DFT results

When SrMg2Sb2 (P-3m1, trigonal) (+2% biaxial strain in the (0001) plane) is calculated with PBEsol, the calculated direct band gap is 1.156 eV.
We ran GW (G0W0 from PBE) on antifluorite lithium sulphide (+1.2% biaxial strain in the (111) plane) and found that its calculated direct band gap is 5.927 eV.
We ran GW (G0W0 from PBEsol) on InGaPAs (R3m, rhombohedral) and found that its calculated direct band gap is 1.050 eV.
Experimentally, InP (F-43m) has a band gap of 1.35 eV (300 K). When cubic indium(III) phosphide (F-43m, cubic) is calculated with HSE06@PBE, the calculated direct band gap is 1.347 eV.
When InAl3As4 (P-43m) is calculated with PBEsol, the calculated direct band gap is 1.299 eV.
We ran HSE06@PBE on GaAlN2 (P3m1, trigonal) and found that its calculated direct band gap is 4.197 eV.
When Al2NP (Pmc21, orthorhombic) (on the lattice of Ga2NP) is calculated with PBEsol, the calculated direct band gap is 0.548 eV.
In the lab, unstrained LiF (Fm-3m) shows a band gap of 13.7 eV (single crystal, optical absorption). We ran PBE0@PBE on lithium fluoride (Fm-3m, cubic) (-0.5% biaxial strain in the (111) plane) and found that its calculated direct band gap is 12.36 eV.
Experimentally, unstrained CeO2 (cubic fluorite, Fm-3m) has a smallest direct gap of 3.27 eV (powder, UV-vis absorption). When ceria (cerium(IV) oxide) (Fm-3m, cubic) (+2% uniaxial strain along [111]) is calculated with LAK, the calculated direct band gap is 2.211 eV.
When Na3As-type trilithium phosphide (+1.5% biaxial strain in the (11-20) plane) is calculated with PBEsol, the calculated direct band gap is 2.027 eV.
In experiments on LiCl (Fm-3m), the band gap is 9.4 eV (rock salt, mostly low-temperature values). When rock-salt LiCl (Fm-3m) is calculated with GW (G0W0 from PBE), the calculated direct band gap is 9.204 eV.
When BeZnS2 (P3m1, trigonal) (+3% biaxial strain in the (0001) plane) is calculated with GW (G0W0 from PBE), the calculated direct band gap is 4.558 eV.
We ran LAK on löllingite-type ruthenium diarsenide (+1% biaxial strain in the (001) plane) and found that its calculated direct band gap is 1.105 eV.
In the lab, GaAl2N3 (alloy, P63mc) shows a band gap of 4.87 eV (film, optical transmittance and reflectance). We ran PBE on GaAl2N3 (P3m1, trigonal) and found that its calculated direct band gap is 2.846 eV.
In experiments on In0.5Al0.5P (zincblende random alloy, F-43m), the smallest direct gap is 2.6 eV (film, low-temperature optical absorption). When InAlP2 (P-4m2, tetragonal) (+2.4% biaxial strain in the (100) plane, other dimensions held) is calculated with PBE, the calculated direct band gap is 1.345 eV.
Measurements on SrS (Fm-3m) find a smallest direct gap of 4.83 eV (NaCl type, single crystal, 2 K, direct gap at X point). We ran r2SCANh on NaCl-type strontium sulphide and found that its calculated direct band gap is 3.948 eV.